DFT results

At the r²SCAN level, monoclinic Co4 Ni1 Pd3 (Pm) (remark: doubtful: it includes the strain energy of another functional's geometry) shows a formation energy of 0.04 eV per atom. According to rMS-RPBEl, hcp Ni (P63/mmc) has a magnetic moment of 0.69 μB per atom. In experiments on Ni (Fm-3m), the saturation moment per atom is 0.6 μB (bulk value). According to r²SCAN, tetragonal Al2 Cd1 Zr1 (P4/mmm) (same cell size and shape as ZrGaAl2) has an elastic constant C13 of 77.75 GPa, an elastic constant C33 of 239.4 GPa, an elastic constant C44 of 85.61 GPa, a Poisson's ratio (Hill average) of 0.243, a longitudinal speed of sound in a polycrystal of 6.469 km/s and a transverse speed of sound in a polycrystal of 3.768 km/s. According to SCAN, tetragonal Lu1 O4 Sb1 (I41/amd) has an onset of strong absorption (10 per μm) of 3.799 eV, a reflectance at 589 nm of 12.71 %, a refractive index at 589 nm of 2.108, an extinction coefficient at 589 nm of 0.000, a refractive index at 193 nm of 2.273 and an extinction coefficient at 193 nm of 0.396. According to GGA-PBEsol, trigonal Au1 In1 Ni2 Sn4 (P-3m1) (under biaxial strain of +0.5% in the (11-20) plane) has a density of states within about 0.2 eV of the Fermi level of 0.415 states/eV per atom, an energy relative to the unstrained cell of 0.436 meV/atom and a mean in-plane stress, positive in tension of 0.685 GPa. At the PET-OMat-S (machine-learned potential) level, trigonal C4 Si1 Ta2 V1 (P3m1) shows a lowest optical phonon at the zone centre (negative if imaginary) of 48.77 cm⁻¹. At the r²SCAN level, trigonal C1 N4 Ru2 Ta3 (P3m1) shows a density of 12.62 g/cm³, a mean distance to the nearest neighbour of 2.141 Å, a lattice constant a of 2.944 Å, a lattice constant c of 14.25 Å and a mean distance from the Ru site to its 6 nearest neighbours of 2.261 Å. According to PBEsol+DMFT, tetragonal Ga1 Mn1 Sr1 (P4/nmm) has a largest lasting moment of a d shell in the paramagnet of 3.249 μB and a largest instantaneous moment of a d shell of 3.457 μB. At the AM05 level, monoclinic C3 N1 Si2 Ti8 (Cm) shows a theoretical band gap of 0.00 eV. According to HSE, Fe4PtPd2Ni3 (P4mm) has a volume of 13.0 Å³ per atom. At the GGA-PBEsol level, trigonal Ag3 Co6 Ru1 (P3m1) (under uniaxial strain of +2.4% in the [1-100] direction) shows a density of states within about 0.2 eV of the Fermi level of 0.800 states/eV per atom, a spin polarisation near the Fermi level of -35.97 %, a largest spin moment on one atom of 1.767 μB, an energy relative to the unstrained cell of 5.307 meV/atom and a uniaxial stress, positive in tension of 5.451 GPa. According to r²SCAN, CoAgRu6 (P2/m) (remark: doubtful) has a formation energy of 0.28 eV per atom. At the HSE level, tetragonal Ge4 Ir5 Ru1 Ta2 (I4/mmm) (under biaxial strain of +0.8% in the (001) plane) shows a volume of 14.6 Å³ per atom. According to r²SCAN, tetragonal Ga1 In1 Te2 (I4/mcm) has a volume of 30.9 Å³ per atom. At the GGA-PBEsol level, 4H-ZnS (+2% [0001] uniaxial strain, lateral dimensions fixed) shows a static dielectric constant of 9.2. Experimentally, unstrained ZnS (F-43m) has a static permittivity of 8.9 (300 K, oscillator fit to infrared reflectivity). According to MGGAC, tetragonal Ge2 Pt2 Y1 (I4/mmm) has a theoretical band gap of 0.00 eV. At the B3PW91 level, orthorhombic Ge3 Sn1 Te4 (Pmmm) shows a theoretical band gap of 0.48 eV. At the PBEsol+U level, rutile VO2 (P42/mnm) shows a density of states within about 0.2 eV of the Fermi level of 0.550 states/eV per atom, a spin polarisation near the Fermi level of 100 % and a largest spin moment on one atom of 1.169 μB. According to GGA-PBEsol, tetragonal Fe3 In4 Mn1 (P4/mmm) has a density of 8.937 g/cm³ and a mean distance from the In site to its first shell of neighbours of 2.914 Å. According to r²SCAN+SOC, monoclinic Mo5 Ti2 (C2/m) has a theoretical band gap of 0.00 eV. At the PET-MAD-S 1.6 (machine-learned potential) level, W6NiGa (Pm-3) (+3.6% biaxial strain in the (110) plane, other dimensions held) shows an energy relative to the unstrained cell of 64.28 meV/atom and a mean in-plane stress, positive in tension of 18.26 GPa. At the SevenNet-l3i5 (machine-learned potential) level, tetragonal Cd1 Ga1 Mn2 (P4/mmm) shows a lowest optical phonon at the zone centre (negative if imaginary) of 100.3 cm⁻¹. At the r²SCAN+D3(BJ) level, InGaSSe (P3m1) shows a formation energy of -0.66 eV per atom. According to r²SCAN, rhombohedral Co4 Cu3 Ni1 (R-3m) has a volume of 11.0 Å³ per atom.